Calculated properties

| Compound | Space group | System | Method | Remark | Result | experiment |
|---|---|---|---|---|---|---|
| Ga3P2As | P3m1 | -0.75% biaxial strain in the (0001) plane | MS2 | - | strain-induced change in total energy 1.510 meV atom⁻¹; mean in-plane normal stress in the tension-positive convention -1.481 GPa | - |
| Ba₃CaSn₂Bi₂ | Fmmm, no. 69 | - | DFT (PBEsol) | - | N(E) within ~0.4 eV of E_F 0.525 states/eV per atom; VRH shear modulus G 20.07 GPa; aggregate Young's modulus Y (VRH) 50.27 GPa; Γ-point frequency of the computational cell's topmost phonon branch 135.9 cm-1; Poisson's ratio ν_H in the Hill approximation 0.252; longitudinal sound velocity v_l (polycrystalline) 2.993 km/s | - |
| Ag₂InGaSeTe₃ | P1, no. 1 | under 4 GPa pressure | DFT-LDA | - | atomic volume 27.5 Å3/atom | - |
| antiperovskite Mn₄N | Pm3̄m, no. 221 | - | HISS | - | atomic volume 13.8 Å3/atom | volume = 11.57 Å³/atom (diffraction) |
| ScSeF | C2/m, no. 12 | - | PBEsol0 | - | theoretical E_gap 3.26 eV | - |
| Ag₃SbTe₃ | R3c, no. 161 | - | r2SCAN meta-GGA | without LO-TO splitting | highest-frequency Γ mode without LO–TO splitting 168 cm-1 | - |
| AgCu₂I₄ | P4̄2m, no. 111 | +2.4% equibiaxial strain in (001) | r2SCAN meta-GGA | - | strain-induced change in total energy 2.883 meV atom⁻¹; mean in-plane normal stress in the tension-positive convention 0.586 GPa | - |
| Mo5Si | Cmmm | - | r2SCAN meta-GGA | - | atomic volume 15.0 Å3/atom | - |
| K₄OCl₂ | I4/mmm, no. 139 | - | DFT (PBEsol) | - | theoretical smallest direct gap 0.998 eV | - |
| Mg6AlSn | P4/mmm | - | r2SCAN meta-GGA | - | atomic volume 21.3 Å3/atom | - |
| Ru₃PtAl₄ | Pmmm, no. 47 | - | r2SCAN meta-GGA | - | atomic volume 13.4 Å3/atom | - |
| CsNaS | R3̄m, no. 166 | - | DFT (PBEsol) | - | formation energy per atom -1.01 eV/atom | - |
| La₄S₂TeSeH₄ | C2/m, no. 12 | under biaxial strain of +2.4% in the (001) plane, other dimensions fixed | r2SCAN meta-GGA | - | static k value 17.1 | - |
| Ga₂Sc₂BN₅ | Imm2, no. 44 | fixed Ga₂Al₂BN₅ cell | DFT (PBEsol) | - | frequency of the lowest Γ-point optical mode (negative values denote imaginary frequencies) -103.3 cm-1 | - |
| MgCuAl | Imma, no. 74 | under 10 GPa pressure | r2SCAN meta-GGA | - | d_max from Al to its first coordination shell 2.523 Å; (V − V_0)/V_0 -8.660 % | - |
| Nb₂Pt₃ | I4/mmm, no. 139 | - | r2SCAN meta-GGA | without LO-TO splitting | highest-frequency Γ mode without LO–TO splitting 220 cm-1 | - |
| Co₂PtPdSi₂ | P4mm, no. 99 | under uniaxial strain of +2.25% in the [110] direction, other dimensions fixed | DFT (PBEsol) | - | N(E) within ~0.2 eV of E_F 0.790 states/eV per atom; strain-induced change in total energy 6.500 meV atom⁻¹; uniaxial stress σ (positive in tension) 7.082 GPa | - |
| GaAsSiO | P4/nmm, no. 129 | - | DFT (PBEsol) | - | formation energy per atom -0.49 eV/atom | - |
| Al5AsSb4 | R3m | +2.25% shear strain between [0001] and [11-20] | DFT (PBEsol) | - | strain-induced change in total energy 1.180 meV atom⁻¹; shear stress σ_s 0.603 GPa | - |
| SbS | P3̄m1, no. 164 | - | HSE06+D3(BJ) | - | theoretical E_gap 0.00 eV | - |
| WTaGe₂Si₂ | Cm, no. 8 | - | r2SCAN meta-GGA | - | N(E) within ~0.2 eV of E_F 0.231 states/eV per atom; direction-averaged Drude plasma frequency 4.344 eV; ρ × λ (directional average) 18.33 10⁻¹⁶ Ω m² | - |
| Cs2Bi2O5 | P1 | -1.5% uniaxial strain along [100] | MACE-MPA-0+D3(BJ) (machine-learned potential) | - | strain-induced change in total energy 0.939 meV atom⁻¹; uniaxial stress σ (positive in tension) -0.885 GPa | - |
| Hf₂NbInC | P4/mmm, no. 123 | - | SCAN | - | atomic volume 17.4 Å3/atom | - |
| TaRh | Pnma, no. 62 | - | DFT (PBEsol) | - | formation energy per atom -0.44 eV/atom | - |